Calculated properties

## Al₆AsPS₄ [C2/m, No. 12]
PBEsol results
bulk modulus: 86 GPa

## CsKBrI [R3m, No. 160]
PBEsol results
bulk modulus: 12 GPa

## intermetallic TiRhAl₂ [P4/mmm, No. 123]
r2SCAN results
bulk modulus: 152 GPa

## intermetallic In₃Pb [Pm3̄m, No. 221]
BEEF-vdW results
bulk modulus: 31 GPa

## Ga₃C (gallium carbide) [R3̄m, No. 166]
PET-OMat-S (machine-learned potential) results
bulk modulus: 69 GPa

## AlGaV₂O₈ (aluminum gallium vanadium oxide) [Cm, No. 8]
PBEsol results
bulk modulus: 164 GPa

## Na4Se3S [P3m1]
PBEsol results
bulk modulus: 25 GPa

## Ga₂Al₂AsBi₃ [P3m1, No. 156]
optPBE-vdW results
bulk modulus: 39 GPa

## Rb4HgSb2 [R-3m]
PBEsol results
bulk modulus: 12 GPa

## Co₄Pt₂Ni₂AlSi₃ [Fmm2, No. 42]
r2SCAN results
bulk modulus: 192 GPa

## CsRbCl₂ (cesium rubidium chloride) [P4/mmm, No. 123]
PET-MAD-S 1.6+D3(BJ) (machine-learned potential) results
bulk modulus: 19 GPa

## intermetallic Ta₂V₂WFe [P4mm, No. 99]
PBEsol results
bulk modulus: 229 GPa

## SrN₂ (strontium nitride) [I4/mmm, No. 139]
PET-OMAD-S (machine-learned potential) results
bulk modulus: 78 GPa
experimental value: bulk modulus = 78 GPa (298 K, synchrotron powder XRD in a diamond-anvil cell)

## CdCuVO₄ (cadmium copper vanadium oxide) [Cm, No. 8]
PET-OMat-S (machine-learned potential) results
bulk modulus: 114 GPa

## In₅AlP₆ (indium aluminum phosphide) [P4̄m2, No. 115]
PET-OMat-S (machine-learned potential) results
bulk modulus: 62 GPa

## Ag3Tl2BiO6 [C2/m]
MACE-MPA-0 (machine-learned potential) results
bulk modulus: 86 GPa

## In₂SnCl₂Br₂ [C2/m, No. 12]
r²SCAN+rVV10 results
bulk modulus: 20 GPa

## PbSi₇C₈ [P4̄m2, No. 115]
PET-OMAD-S+D3(BJ) (machine-learned potential) results
bulk modulus: 201 GPa

## TiPtS3Te [P3m1]
rVV10 results
bulk modulus: 43 GPa

## Sc₂GaSi₂ (scandium gallium silicide) [P4/mbm, No. 127]
PET-OMat-S (machine-learned potential) results
bulk modulus: 89 GPa

## CsRbH₂S₂ [Pm, No. 6]
MACE-MPA-0 (machine-learned potential) results
remark: doubtful: the cell is unstable against strain in DFT
bulk modulus: 12 GPa

## YNiGe (yttrium nickel germanide) [P4/nmm, No. 129]
PBEsol results
bulk modulus: 100 GPa

## KCdCl₂Br [P4/mmm, No. 123]
PET-MAD-S 1.6 (machine-learned potential) results
bulk modulus: 33 GPa

## ZrTaAs₂ (zirconium tantalum arsenide) [P6̄m2, No. 187]
PET-OMat-S (machine-learned potential) results
bulk modulus: 133 GPa

## MgCd₃O₄ (magnesium cadmium oxide) [P4̄3m, No. 215]
PBEsol results
bulk modulus: 109 GPa

## intermetallic Mg₃Sc₃Zn₂Al [P6̄2m, No. 189]
PBEsol results
bulk modulus: 64 GPa

## CdHf3N4 [Pm-3m]
PET-OMAD-S (machine-learned potential) results
bulk modulus: 244 GPa

## Au₂GaAlO₄ (gold gallium aluminum oxide) [Pnnm, No. 58]
PET-OMAD-S (machine-learned potential) results
bulk modulus: 174 GPa

## intermetallic ScZrRuCo [P4mm, No. 99]
PBEsol results
bulk modulus: 159 GPa

## CdZn₄S₃Te₂ [Imm2, No. 44]
PBEsol results
bulk modulus: 62 GPa

## CaMg₂VO₄ (calcium magnesium vanadium oxide) [Cmmm, No. 65]
PET-OMat-S (machine-learned potential) results
remark: not the ground state
bulk modulus: 134 GPa

## LaFBrI [R3m, No. 160]
vdW-DF-C09 results
bulk modulus: 32 GPa